- Cu₆SnTeSe₄S₄ in Imm2: PBEsol (remark: without LO-TO splitting) highest Γ-point phonon frequency 349 1/cm
- CoNbO₃ in R3̄: SCAN+rVV10 (remark: not the ground state) maximum local spin moment 2.047 μ_B
- Cs₂TeBr₆ (cesium hexabromotellurate) in I4/mmm: evGW@r2SCAN calculated smallest direct gap 4.308 eV
- cuprite dicopper oxide, applied [110]–[001] shear of +1.5%: LDA (remark: without LO-TO splitting) highest Γ-point phonon frequency 698 1/cm [lab value: unstrained Cu2O (cuprite, Pn-3m): highest zone-centre phonon = 605 cm⁻¹ (single crystal, infrared reflectance with Kramers-Kronig transformation)]
- InAlSe3 in R32: TASK calculated smallest direct gap 1.655 eV
- HgO in P3221, +2.4% uniaxial strain along [0001], other dimensions held: HSE06+D3 (remark: doubtful: two programs disagree under rVV10) calculated band gap 2.7 eV [lab value: unstrained HgO (Pnma): band gap = 2.2 eV]
- MgYPdAg in F4̄3m: r²SCAN DOS near E_F (about ±0.2 eV) 0.621 states/eV per atom, Fermi velocity averaged over the Fermi surface 6.241 10⁵ m/s, G_VRH 17.75 GPa, VRH Young's modulus 49.72 GPa, c11 111.5 GPa, c12 68.73 GPa
- Co₅Ga in Cmmm: LDA net magnetic moment μ 1.0 μB/atom
- MgCdZnMoO6 in R3: r²SCAN calculated band gap 2.3 eV
- MoGeSi in I4mm: LDA enthalpy of formation -0.4 eV/atom
- TaAu₃Zn₂ in P4/mmm: WC DOS near E_F (about ±0.2 eV) 0.354 states/eV per atom
- HfRh₄Zn₂Ga in P4/mmm: PET-MAD-S 1.6 (machine-learned potential) frequency of the lowest Γ-point optical mode (negative values denote imaginary frequencies) 106.5 1/cm
- CdHg2STe2 in C222: HSE06 frequency of the lowest Γ-point optical mode (negative values denote imaginary frequencies) -32.88 1/cm
- V₂Zn₂C in R3̄m: r2SCAN+D3(BJ)-ATM DOS near E_F (about ±0.2 eV) 0.542 states/eV per atom
- TlHfS₂Cl in P2₁/m, -3% strain applied along the [010] axis: r²SCAN frequency of the lowest Γ-point optical mode (negative values denote imaginary frequencies) 26.06 1/cm, orientationally averaged electronic relative permittivity ε_r,∞ 6.103, directionally averaged long-wavelength refractive index 2.470
- HfZrSn₂O₈ in C2: PBEsol orientationally averaged electronic relative permittivity ε_r,∞ 5.127, directionally averaged long-wavelength refractive index 2.264
- Mg₂BeZnSe₄ in I4̄2m: HISS+SOC calculated smallest direct gap 3.647 eV, hole effective mass (harmonic mean over directions) 0.489 mₑ
- Au₃Li in P4/mmm: r²SCAN electrical resistivity at 300 K 5 μΩ cm
- Zr₂GaSb₃ in P4̄m2, applied [100]–[001] shear of +2.4%: r²SCAN average nearest-neighbour interatomic distance 2.911 Å, minimum first-shell coordination distance d_min of Sb 2.778 Å, longest Sb bond length in the first coordination shell 3.506 Å
- CaCrF₆ in R3̄m: LDA DOS near E_F (about ±0.2 eV) 0.838 states/eV per atom, spin polarization P close to the Fermi level 100 %, maximum local spin moment 1.868 μ_B
- RbCuSeTe₂ in C2/c: r²SCAN calculated band gap 0.0 eV
- YMgAl in P6̄2m: r²SCAN DOS near E_F (about ±0.2 eV) 0.521 states/eV per atom
- Cr5Al in P4/mmm: PET-OMat-S (machine-learned potential) (remark: without LO-TO splitting) highest Γ-point phonon frequency 348 1/cm
- ScInWO₆ in P3̄1c: DD-RSH-CAM calculated band gap 5.2 eV
- K₅AuI₂Br₂ in Cm: r²SCAN orientationally averaged electronic relative permittivity ε_r,∞ 2.812, directionally averaged long-wavelength refractive index 1.677
- InAu2Sb in Pmmm: LDA (remark: doubtful) DOS near E_F (about ±0.2 eV) 0.379 states/eV per atom
- In₂Al₃As₃Bi₂ in R3m: PET-OMat-S (machine-learned potential) G_VRH 16.02 GPa, VRH Young's modulus 42.75 GPa, c11 59.44 GPa, c12 25.86 GPa, c13 36.48 GPa, c33 80.19 GPa
- In₂Al₂N₃Sb in Pm, +1.5% biaxial strain parallel to (100): PET-OMat-S (machine-learned potential) ΔE vs. the undeformed cell 4.293 meV per atom, avg. in-plane stress (+ = tension) 2.711 GPa
- AgTeF6 in Fm-3m: r²SCAN frequency of the lowest Γ-point optical mode (negative values denote imaginary frequencies) 28.14 1/cm
- CaYC₄ in Cmmm, +3% axial strain along [001] at fixed cross-section: r²SCAN average nearest-neighbour interatomic distance 1.679 Å, minimum first-shell coordination distance d_min of Y 2.489 Å, longest Y bond length in the first coordination shell 2.792 Å
- Ba₂La₂InGa₃Al₄ in I4mm: PBEsol incompressibility 34 GPa
- YNi2Zn4 in I4/mmm: HISS volume per atom 15 Å³/atom